Computed values

Crystal & Space group & Case & Functional & Volume [A^3/atom] & expt. \\
\hline
Ge1 Si5 & #21 & - & rSCAN & 20.5 & - \\
Al1 Cu1 Se1 Te1 & #160 & - & PET-OMat-S (machine-learned potential) & 25.4 & - \\
1T'-TaTe$_2$ & - & - & rev-vdW-DF2 & 26.4 & volume = 26.32 Å³/atom (diffraction) \\
In2GaBN4 & Amm2 & - & PET-OMat-S (machine-learned potential) & 12.1 & - \\
Hf1 Mg4 Sc6 Zr1 & #139 & under biaxial strain of -1% in the (001) plane & r2SCAN meta-GGA & 23.4 & - \\
Br2 Cl4 Se1 Tl2 & #139 & - & PET-OMat-S (machine-learned potential) & 30.5 & - \\
Al1 Ni2 V1 & #123 & under biaxial strain of +1% in the (001) plane & MS-PBEl & 11.8 & - \\
Ga2 Mg1 Se4 & #111 & - & MS-B86bl & 26.2 & - \\
Sc4FeSeS2 & P2/m & - & r2SCAN meta-GGA & 18.8 & - \\
Ca2CoPO6 & Fm-3m & - & MACE-MPA-0 (machine-learned potential) & 10.4 & - \\
Mn3Fe2Ni2 & Imm2 & at 10 GPa & MEAM (force field) & 11.2 & - \\
Ba1 Cr1 F6 & #166 & ferromagnetic (10$\bar{1}$0) planes stacked antiferromagnetically & DFT (PBEsol) & 13.6 & Ba1 Cr1 F6 (R-3m): volume = 13.83 Å³/atom (diffraction) \\
VPd7 & I4/mmm & +2% biaxial strain in the (110) plane & DFT (PBEsol) & 14.6 & - \\
C1 N3 Nb1 Zr3 & #123 & - & HSE06 hybrid DFT & 11.7 & - \\
Sr4 Zn1 & #139 & under biaxial strain of +2.4% in the (100) plane & r2SCAN meta-GGA & 46.6 & - \\
P1 Pd1 Y1 & #187 & - & PET-OMat-S (machine-learned potential) & 19.0 & - \\
Co1 Hg4 Y5 & #123 & - & r2SCAN meta-GGA & 24.3 & - \\
Cu2TiTe3 & P21/m & - & rev-vdW-DF2 & 24.0 & Cu2TiTe3 (C2/m): volume = 23.34 Å³/atom (diffraction) \\
Mo2 O8 W1 & #12 & - & DFT (PBEsol) & 15.8 & - \\
LaAu4Al3 & P4/mmm & - & DFT (PBEsol) & 19.6 & - \\
Pb2HgS2Te & Cm & - & r2SCAN meta-GGA & 30.0 & - \\
open-framework Si (Si24) & #63 & ε_[001] = -0.8%, uniaxial & modified Tersoff (force field) & 21.8 & unstrained Si (Fd-3m): volume = 20.02 Å³/atom (diffraction) \\
C3 Si2 & #44 & - & rev-vdW-DF2 & 10.4 & - \\
SrCu2O2 & I41/amd & +2.25% uniaxial strain along [110] & MACE-MPA-0+D3(BJ) (machine-learned potential) & 14.6 & - \\